DFT results

crystal, space group, case, theory, result, expt.
PbF2, Fm-3m, at 15 GPa, LDA, volume per atom 14.3 Å³/atom, PbF2 (Fm-3m) at ambient pressure: volume = 17.38 Å³/atom (diffraction)
RhCoNiAl3, "P4mm, no. 99", -, PBE, magnetization M 0.09 μB/atom, -